ZrMoVN3 (space group Imm2); PET-OMat-S (machine-learned potential); atomic volume: 10.7 Å3/atom
Au3Mg4 (space group I4/mmm), +3.6% biaxial strain in the (110) plane, other dimensions held; PBEsol+SOC; calculated band gap: 0.00 eV
Ba2Pd6SiAs (space group R-3m, rhombohedral); HSE06 hybrid DFT; frequency of the lowest Γ-point optical mode (negative values denote imaginary frequencies): 54.42 1/cm
ordered KZr0.5Ti0.5O3 (space group Cm, monoclinic), uniaxial [100] strain of +1.6%; PET-OMAD-S (machine-learned potential); atomic volume: 13.3 Å3/atom
Mg4AuCu2Al (space group C2/m, monoclinic), shear strain of +0.75% between the [100] and [010] directions; HSE06 hybrid DFT; near-Fermi-level density of states (DOS, window half-width ≈ 0.2 eV): 0.214 states/eV per atom
NaLi2CrO4 (space group I-42m); HSE06 hybrid DFT; maximum local spin moment: 0.983 μB
YRuZn4 (space group F-43m); PET-OMAD-S (machine-learned potential); formation energy: -0.31 eV/atom
FeVAs2O8F2 (space group P-1, triclinic); r2SCAN meta-GGA; atomic volume: 12.4 Å3/atom
Ir4BSi (space group C2/m); GGA-PBEsol; near-Fermi-level density of states (DOS, window half-width ≈ 0.2 eV): 0.609 states/eV per atom
AuIn (space group P2_1/m, monoclinic); GGA-PBEsol (remark: doubtful: it relaxed to a cell whose proportions differ from the given one's by over 8%); near-Fermi-level density of states (DOS, window half-width ≈ 0.2 eV): 0.302 states/eV per atom
WAlS4 (space group Cmmm, orthorhombic); GGA-PBEsol (remark: without LO-TO splitting); highest phonon wavenumber at q = 0 (without LO–TO splitting): 437 1/cm
ordered CdS0.5Se0.5 (space group P3m1, trigonal), shear strain of +3.38% between the [11-20] and [1-100] directions; HSE06@PBE; calculated minimum direct energy gap: 1.433 eV
Co2NiIr2Al5 (space group P-1, triclinic), P-1 ordered phase; GGA-PBEsol; formation energy: -0.74 eV/atom
Ti3Mo2Al (space group P4/mmm), at 12 GPa; r2SCAN meta-GGA; dilatation ΔV/V: -6.664 %
V4Mo3Ru2 (space group P-3m1, trigonal), at 4 gigapascals; HSE06 hybrid DFT; calculated band gap: 0.00 eV
VPt3 (space group Pmmn); HSE06 hybrid DFT (remark: doubtful: it includes the strain energy of another functional's geometry); formation energy: -0.54 eV/atom [observed: VPt3 (I4/mmm): formation enthalpy -110 kJ/mol, or -0.284 eV/atom (direct synthesis calorimetry at 1473 K)]